DFT results

Formula	Symmetry	Theory	Result	experiment
LaHBrF	#166	r2SCAN+rVV10	4p orbital population per Br atom (occupied states) 5.3; Br 4p-band center vs. VBM (occupied states) -1.21 eV; 2p orbital population per F atom (occupied states) 5.5; F 2p-band center vs. VBM (occupied states) -4.55 eV	-
SrTiAsF	#129	r2SCAN	real part of the relative permittivity at 633 nm 11; Im(ε) at 633 nm 5.5	-
LaHfPd4Al2	P-6m2	r2SCAN	spectral reflectance R(λ) at 450 nm 42 %; spectral reflectance R(λ) at 550 nm 32 %; spectral reflectance R(λ) at 633 nm 43 %; spectral reflectance R(λ) at 650 nm 44 %	-
Cu₃BSe₄	#121	HSE06	calculated energy band gap 0.0 eV	-
TiPtAuAl	#216	r2SCAN	Ti 3d PDOS at E_F (states/eV/Ti atom) 1.37; Pt 5d PDOS at E_F (states/eV/Pt atom) 0.31; Au 5d PDOS at E_F (states/eV/Au atom) 0.17; Al 3p PDOS at E_F (states/eV/Al atom) 0.34	-
Pd₂As₂O₇	#12	r2SCAN	energy separation between the two highest valence bands 0.15 eV	-
cubic yttrium oxyfluoride	#216	HSE06	calculated energy band gap 7.5 eV	YOF (R-3m): band gap 7.2 eV (powder)
Pd₃Cu₂Si	#65	r2SCAN	average net Bader charge per Pd atom -0.42 e; average net Bader charge per Cu atom 0.22 e; average net Bader charge per Si atom 0.83 e	-
Ca₄InGa₃	#25	r2SCAN	product of resistivity and electron mean free path along the least favourable axis 55.5 ×10⁻¹⁶ Ω m²	-
AgUF₆	#132	r2SCAN+U shifted to the HSE06 gap	long-wavelength refractive index 1.67; ion-clamped dielectric constant 2.80; n(589 nm) 1.71; optical anisotropy Δn in the long-wavelength limit 0.036; Δn(589 nm) 0.042; Abbe's number 20	-
K₂Sm₂PaSe₆	#12	r2SCAN+rVV10 shifted to the HSE06 gap	index of refraction at 589 nm for light polarized perpendicular to the ab-plane 2.17; index of refraction for a-polarized light (589 nm) 2.57; n (E ∥ b, λ = 589 nm) 2.57	-
La₇Ru₂Ag₂	#44	r2SCAN	average net Bader charge per La atom 0.92 e; average net Bader charge per Ru atom -1.95 e; average net Bader charge per Ag atom -1.27 e	-